Simulation summary

[rVV10] PtSeTe (space group P3m1), 1.5 GPa: average DOS within approximately ±0.2 eV of the Fermi level = 0.351 states/eV per atom, average Fermi velocity = 5.007 10⁵ m/s
[DFT-PBE] NbN (space group P63mc): V/N = 13.2 Å³ per atom; vs experiment: NbN (Fm-3m): volume 10.47 Å³/atom (diffraction)